Calculated properties

[PBEsol] CdGaLiSe4Zn in I-4, no. 82, +1.5% biaxial strain in the (110) plane: calculated energy band gap = 1.37 eV
[r2SCAN] Cs2NaYbI6 in Fm-3m (remark: doubtful: two programs disagree under PBEsol; 4f levels left out): calculated energy band gap = 3.83 eV
[r2SCAN+D4] C5H8NO3PSe in P21/c, no. 14: calculated energy band gap = 2.31 eV
[PBEsol] Cs2AuBi in Cmcm: density = 6.597 g/cc, mean nearest-neighbour distance = 3.171 Å, cell length a = 11.74 Å, b-axis lattice constant = 7.916 Å, lattice parameter c = 7.281 Å, average nearest-neighbor distance at the 15-coordinate Cs site = 4.220 Å
[PBEsol+DMFT] AgCoCuNi in Pmm2, no. 25, -0.5% uniaxial strain along [001]: largest lasting magnetic moment of any d shell in the paramagnetic regime = 1.362 Bohr magnetons, largest unscreened (instantaneous) d-shell local moment = 1.754 Bohr magnetons, QP mass enhancement = 4.100
[r2SCAN] Ba2IrCuAl4 in Amm2, -1.2% biaxial strain in the (100) plane: cell length a = 7.356 Å, b-axis lattice constant = 4.184 Å, lattice parameter c = 12.20 Å, density = 5.647 g/cc, mean nearest-neighbour distance = 2.699 Å, shortest Ir–neighbor distance in the first coordination shell = 2.525 Å
[vdW-DF2] AlIn4P4Sb in R3m, no. 160, +1% uniaxial strain along [0001], other dimensions held: calculated energy band gap = 0.00 eV
[MACE-MPA-0 (machine-learned potential)] CaO4Pb3 in Cmmm, no. 65: wavenumber of the lowest-lying optical phonon at the Brillouin zone centre (negative if imaginary) = -153.3 1/cm
[HSE06] InK2O4Sc in P-6m2, no. 187, +2% biaxial strain in the (0001) plane, other dimensions held: calculated direct band gap = 3.717 eV, strain energy per atom = 9.290 meV per atom, average of the two in-plane principal stresses (tension taken as positive) = 5.332 GPa
[MACE-MPA-0 (machine-learned potential)] Sb4Te3 in R-3m, no. 166, -1.5% uniaxial strain along [11-20]: atomic volume = 33.0 Å3/atom
[SevenNet-l3i5 (machine-learned potential)] CrNiPdPt in P2/m, no. 10, +0.8% biaxial strain in the (010) plane: atomic volume = 13.7 Å3/atom
[PBEsol] HfScTi5Y in Amm2, no. 38: enthalpy of formation = 0.11 eV atom⁻¹
[mBJ] InSbP2O8 in C2/m: electron effective mass m* = 0.84 m₀
[PBEsol] ordered Na0.8Li0.2I in R-3m, no. 166: atomic volume = 31.4 Å3/atom
[MACE-MPA-0 (machine-learned potential)] N4Ta2TiV in P3m1, no. 156: Hill shear modulus = 147.8 GPa, Hill Young's modulus EH = 386.1 GPa, c11 = 570.1 GPa, c12 = 208.8 GPa, c13 = 207.8 GPa, c33 = 607.9 GPa
[GFN1-xTB (tight binding)] InGaN2 in R3m, +2.4% shear strain between [11-20] and [1-100]: strain energy per atom = 1.095 meV per atom, shear stress = 0.992 GPa
[HSE06] TeZr2 in Cmcm, no. 63, -3% biaxial strain in the (010) plane: density of states within about 0.2 eV of the Fermi energy = 0.392 states/eV per atom, strain energy per atom = 25.31 meV per atom, average of the two in-plane principal stresses (tension taken as positive) = -6.447 GPa
[r2SCAN] NbTaTl2Zn4 in P4/mmm, no. 123, +1% biaxial strain in the (110) plane: density of states within about 0.4 eV of the Fermi energy = 0.267 states/eV per atom, strain energy per atom = 2.230 meV per atom, average of the two in-plane principal stresses (tension taken as positive) = 2.261 GPa
[PBE0] Mg5BeNiS8 in Immm: calculated direct band gap = 2.120 eV
[r2SCAN] SrRu2O6 in P-31m, +1.5% biaxial strain in the (11-20) plane: cell length a = 5.307 Å, lattice parameter c = 5.193 Å, density = 5.132 g/cc, mean nearest-neighbour distance = 1.999 Å, shortest Ru–neighbor distance in the first coordination shell = 1.925 Å, longest Ru–X distance (X = first-shell neighbor) = 1.940 Å; vs measured: unstrained SrRu2O6 (P-31m): a = 5.201, c = 5.23 Å (293 K, X-ray powder diffraction)
[r2SCAN] ordered WSi1.5Ge0.5 in Amm2, no. 38, +1.2% uniaxial strain along [100]: density of states within about 0.2 eV of the Fermi energy = 0.084 states/eV per atom, strain energy per atom = 2.680 meV per atom, axial stress under uniaxial loading (tensile positive) = 5.214 GPa
[HSE06+D3] phenanthrene (C14H10): atomic volume = 9.7 Å3/atom; vs measured: volume = 10.09 Å³/atom (diffraction)
[r2SCAN] Mn4Co3Pd in P4/mmm: compression modulus = 178 GPa
[AM05] Co2PtNi3 in P3m1, -3.6% biaxial strain in the (0001) plane: density of states within about 0.2 eV of the Fermi energy = 1.150 states/eV per atom, spin polarization near the Fermi level = -69.14 %, highest spin magnetic moment among all atomic sites = 1.697 Bohr magnetons
[PBEsol+D3(BJ)] AlGaS2Se in Cmc21, no. 36: hole conductivity effective mass (directional harmonic mean) = 0.889 m₀
[HSE06] Co3H8O12P2 in P21/c, no. 14: highest spin magnetic moment among all atomic sites = 2.715 Bohr magnetons
[r2SCAN] magnesium germanium nitride (MgGeN2) in R-3m, no. 166: compression modulus = 209 GPa
[MACE-MPA-0 (machine-learned potential)] cubic cesium lead chloride: compression modulus = 21 GPa; vs measured: bulk modulus = 20.5 GPa (cubic perovskite, 323 K, adiabatic, from single-crystal constants, pulse ultrasonic elastic constants)
[PBEsol] Ag4ScGaB2S8 in C2: hole conductivity effective mass (directional harmonic mean) = 1.287 m₀
[r2SCAN] Pb2FeTaO6 in Pmm2, +2% uniaxial strain along [001], other dimensions held (remark: not the ground state): net magnetization = 0.50 μB/atom
[r2SCAN] Ag4Au5Pd in Cmmm, no. 65: density of states within about 0.2 eV of the Fermi energy = 0.250 states/eV per atom, Hill shear modulus = 27.00 GPa, Hill Young's modulus EH = 75.94 GPa, isotropic Poisson ratio (VRH) = 0.406, polycrystalline longitudinal sound velocity = 3.401 km/s, shear sound speed (polycrystalline) = 1.351 km/s
[r2SCAN] Ni2N in Pbcn: enthalpy of formation = 0.19 eV atom⁻¹